Calculated properties

According to LAK, Pb7Si2C3 (P3m1, #156) has a volume of 26.2 Å³/atom. At the r2SCAN+D3(BJ)-ATM level, C6H11NO2 (P-1, #2) shows a volume of 7.6 Å³/atom. When C6H11NO2 (P-1) is measured, the volume is 8.07 Å³/atom (293 K, diffraction). According to SevenNet-0 (machine-learned potential), ordered CaAl0.5Ga0.5N (P4mm, #99) has a volume of 15.9 Å³/atom. At the MACE-MPA-0 (machine-learned potential) level, ordered RuSi0.75Ge0.25 (R3, #146) (+1.2% uniaxial strain along [1-100]) shows a volume of 13.6 Å³/atom. According to BEEF-vdW, Ru3CuPtNi7 (Pmmm, #47) has a volume of 12.3 Å³/atom. According to r2SCAN meta-GGA, LiZrCoPb (P4222, #93) has a volume of 16.9 Å³/atom. At the DFT (PBEsol) level, MnRhCoAl (P-43m, #215) shows a volume of 12.3 Å³/atom. According to r2SCAN meta-GGA, LaGa2 (P6/mmm, #191) (-1.2% biaxial strain in the (11-20) plane) has a volume of 23.4 Å³/atom. In experiments on unstrained LaGa2 (P6/mmm), the volume is 23.79 Å³/atom (diffraction). At the DFT (PBEsol) level, wurtzite cadmium(II) telluride (P63mc, #186) shows a volume of 34.2 Å³/atom. Experiment gives CdTe (F-43m) a volume of 34.01 Å³/atom (diffraction). At the r2SCAN meta-GGA level, Cs2UO2Cl4 (C2/m) shows a volume of 29.7 Å³/atom. In experiments on it, the volume is 29.24 Å³/atom (diffraction). According to SevenNet-0 (machine-learned potential), CdPb4S4Se (R3m, #160) (+2.25% uniaxial strain along [11-20]) has a volume of 26.5 Å³/atom. At the PET-MAD-S 1.6 (machine-learned potential) level, MoRu4Al3 (Pmmm, #47) shows a volume of 13.7 Å³/atom. According to rVV10, C18H4F4N4O4 (P-1, #2) has a volume of 10.9 Å³/atom. At the PBEsol+D3 level, RbAuTeSe2 (C2/c, #15) shows a volume of 28.2 Å³/atom. According to CHGNet 0.3.0 (machine-learned potential), CrMoAs2 (Pmc21, #26) has a volume of 16.0 Å³/atom. According to MEAM (force field), Co2NiAl (Fm-3m, #225) (-0.8% uniaxial strain along [111]) has a volume of 11.2 Å³/atom. According to PET-OMat-S (machine-learned potential), Co7Pt (Fm-3m, #225) (+1% biaxial strain in the (001) plane) has a volume of 11.7 Å³/atom. According to MACE-MPA-0 (machine-learned potential), La2MnZnAs2S2 (P-4m2) has a volume of 22.9 Å³/atom. At the r2SCAN meta-GGA level, ordered Ba0.5Ca1.5Rh3Cu (R3m, #160) (-1.2% uniaxial strain along [0001]) shows a volume of 17.8 Å³/atom. At the HSEsol+SOC level, AgInGa5 (P4/mmm, #123) (+2.4% biaxial strain in the (110) plane) shows a volume of 19.9 Å³/atom. According to SevenNet-0 (machine-learned potential), Mn3Ge (P63/mmc, #194) has a volume of 12.1 Å³/atom. At the PET-OMat-S (machine-learned potential) level, hexagonal close-packed nickel (+1.5% uniaxial strain along [0001]) shows a volume of 10.9 Å³/atom. Measurements on unstrained Ni (Fm-3m) find a volume of 10.94 Å³/atom (diffraction). At the PET-MAD-S 1.6 (machine-learned potential) level, GaBP2 (P3m1, #156) (-1.6% biaxial strain in the (11-20) plane) shows a volume of 15.4 Å³/atom. According to LAK, B2Sb3N4P (I-4m2, #119) has a volume of 14.4 Å³/atom. At the SevenNet-l3i5 (machine-learned potential) level, Cu2CdIn2Se5 (Cm) shows a volume of 26.3 Å³/atom. At the r2SCAN meta-GGA level, MgZn2O3 (I-4m2) (+1% biaxial strain in the (110) plane) shows a volume of 11.9 Å³/atom. At the HSEsol level, Ti2Ag3 (I4/mmm, #139) (at 10 GPa) shows a volume of 15.6 Å³/atom. At the DFT (PBEsol) level, Ba2MgSeO6 (Fm-3m) shows a volume of 12.6 Å³/atom. At the DFT (PBEsol) level, MnCo3 (P-6m2) (remark: doubtful) shows a volume of 10.1 Å³/atom. According to PET-OMat-S (machine-learned potential), MgY2Zn2Cd2 (P-1, #2) (P-1 order with 29% unlike pairs) has a volume of 22.6 Å³/atom. At the r2SCAN+D3(BJ) level, ordered GaTeCl0.5Br0.5 (P-1, #2) (P-1 order with 50% unlike pairs) shows a volume of 32.0 Å³/atom. At the r2SCAN meta-GGA level, B2 WMo (Pm-3m) shows a volume of 15.8 Å³/atom.